α-MnMoO4-type CrVO₄, 4.5 GPa by EV93 → calculated bandgap 1.03 eV; vs measured: CrVO4 (Cmcm): optical gap 2.62 eV (from a Tauc plot for direct transitions, at room temperature, by optical absorption, on a pressed polycrystalline pellet)
orthorhombic ordered Cd₀.₇₅Hg₀.₂₅Se [Amm2, No. 38] by mBEEF → calculated bandgap 0.59 eV
elpasolite Cs₂ScAgBr₆ by DD-r2SCANH → calculated bandgap 5.38 eV
orthorhombic Rh₂Pd₃Pt₃ [C222, No. 21] by HISS → calculated bandgap 0.00 eV
tetragonal Ni₃Cd [I4/mmm, No. 139], in the unit cell of Ni₃Zn by BEEF-vdW → calculated bandgap 0.00 eV
tetragonal ordered HgSe₀.₅Te₀.₅ [P4̄m2, No. 115], P4̄m2-ordered, unlike-pair fraction 33% by hybrid DFT (HSE06) → calculated bandgap 0.00 eV
cubic CsAu [Pm3̄m, No. 221] by PBE0@PBE → calculated bandgap 1.65 eV; vs measured: band gap 2.5 eV
monoclinic Al₂TeS₄ [C2/m, No. 12] by DSH → calculated bandgap 2.92 eV
tetragonal NaGaTe₂ [I4/mcm, No. 140] by HSEsol → calculated bandgap 0.71 eV
Ca2ZnNSb [P21/m] by N12-SX → calculated bandgap 0.67 eV
rhombohedral Ba₂BiBr [R3̄m, No. 166], -3% equibiaxial strain in (0001), other strain components zero by hybrid DFT (HSE06) → calculated bandgap 1.21 eV
monoclinic ScW₅ [C2/m, No. 12] by hybrid DFT (HSE06) → calculated bandgap 0.00 eV